{"compound": "MoTeO6", "space_group": "P21/c", "system": "interstitial Cu", "method": "r²SCAN", "remark": "may include the filling of a band", "binding energy of one added Cu atom [eV]": -0.37}
{"compound": "ScHf₇N₁₀", "space_group": "P1", "method": "r²SCAN", "volume [Å³/atom]": 12.7}
{"compound": "Ag₂BeSiS₄", "space_group": "I4̄", "system": "P(S)", "method": "r2SCAN, against HSE06's band edges", "defect's donor level, below the conduction-band bottom [eV]": 2.97, "defect's acceptor level, above the valence-band top [eV]": 1.41, "defect's deepest level, from the nearer band edge [eV]": 1.41, "peak energy of the acceptor's emission [eV]": 1.75, "defect's classical barrier to capture [eV]": 3.58}
{"compound": "Pt₁₅MoS₁₆", "space_group": "C2/m", "method": "r²SCAN", "shear modulus [GPa]": 50, "Young's modulus [GPa]": 134}
{"compound": "NaAgMoO₄", "space_group": "Imma", "method": "r²SCAN", "net magnetic moment [μB/atom]": 0.00}
{"compound": "Sr₂ScAsO₆", "space_group": "Fm3̄m", "system": "(311)-oriented surface", "method": "r²SCAN", "surface energy [J/m2]": 1.41}
{"compound": "Ga3O4F", "space_group": "P-3", "method": "r2SCAN+rVV10", "calculated band gap [eV]": 3.68}
{"compound": "YAsS", "space_group": "Cmce", "method": "r2SCAN+rVV10", "net magnetic moment [μB/atom]": 0.00}
{"compound": "InGaAl₂Te₆", "space_group": "P2₁", "method": "HSE", "calculated least direct gap [eV]": 2.27, "calculated band gap with spin-orbit coupling [eV]": 1.92, "density [g/cm³]": 4.42, "energy above competing phases [meV/atom]": 6}
{"compound": "Ba2O", "space_group": "P-3m1", "system": "(10-10) surface", "method": "r2SCAN+rVV10", "remark": "perhaps lowered by a distortion", "surface energy [J/m2]": 0.30}
{"compound": "Na₇O₃(OH)", "space_group": "P4/nmm", "method": "r2SCAN+rVV10", "formation energy [eV/atom]": -1.38}
{"compound": "La2SnO", "space_group": "I-42d", "method": "r²SCAN", "bulk modulus [GPa]": 59}
{"compound": "Co₄Ni₁₅OsPt₂₀", "space_group": "I4/m", "method": "GGA-PBEsol", "density [g/cm³]": 16.69, "energy above competing phases [meV/atom]": 26, "states at Fermi level [per eV per atom]": 1.47}
{"compound": "BaAuC₆", "space_group": "Pmm2", "method": "r2SCAN+rVV10", "shear modulus [GPa]": 66, "Young's modulus [GPa]": 164}
{"compound": "BaSrTe₂", "space_group": "P4/mmm", "method": "r2SCAN+rVV10", "formation energy [eV/atom]": -2.05}
{"compound": "clinopyroxene MgGeO₃", "experiment": "MgGeO3 (Pbca): optical gap 5.68 eV (polycrystal, 295 K, diffuse reflectance); MgGeO3 (ilmenite, R-3): density 4.97 g/cm³", "method": "HSE", "calculated least direct gap [eV]": 4.78, "calculated band gap with spin-orbit coupling [eV]": 4.64, "density [g/cm³]": 4.40, "energy above competing phases [meV/atom]": -15}